As measured, ZrO2 (phase not stated) has an electronic permittivity of 4.8 (refractive index squared), a refractive index of 2.19 and a size of the birefringence of 0.07.
Task: estimate the GGA-PBE result for anatase-type zirconium dioxide [#141].
Answer: one-third of the trace of the high-frequency dielectric tensor 4.416, mean long-wavelength refractive index 2.102 and extraordinary minus ordinary refractive index -0.048

Q: What does GGA-PBEsol give for Hf2Ti2CN3 [R-3m]?
A: The E_form is -1.71 eV/atom.

Q: What does WC give for Al1 In2 N4 Sc1 [#8] (+2% uniaxial strain along [100])?
A: The electron effective mass m* is 0.18 m₀.

Task: estimate the GGA-PBEsol result for a 2D sheet of thallium(I) iodide (+1% biaxial strain in its plane).
Answer: hole eff. mass (directional harmonic avg.) 0.298 m₀, strain energy 1.196 meV atom⁻¹ and mean in-plane 2D stress (positive = tensile) 0.320 N/m

Experiment gives unstrained SrSnO3 (Pnma) a band gap of 3.9 eV (powder, 295 K, UV-Vis-NIR reflectance).
Task: estimate the WC result for SrSnO3 [Pm-3m] (on the lattice of SrTiO3).
Answer: calculated electronic band gap 3.04 eV

Task: estimate the GGA-PBE result for Co1 Ge1 Pt1 Si1 [#6] (on the lattice of CoNiGeSi).
Answer: average nearest-neighbor distance 2.302 angstrom and ⟨d_NN⟩ (Pt site, 10-fold coordination) 2.548 angstrom

Task: estimate the PBE+U result for Ba2 Cr2 O5 [#55].
Answer: E_form -2.59 eV/atom

Task: estimate the GGA-PBE result for Cd1 Pb1 S1 Se1 [#160].
Answer: electron effective mass m* 0.50 m₀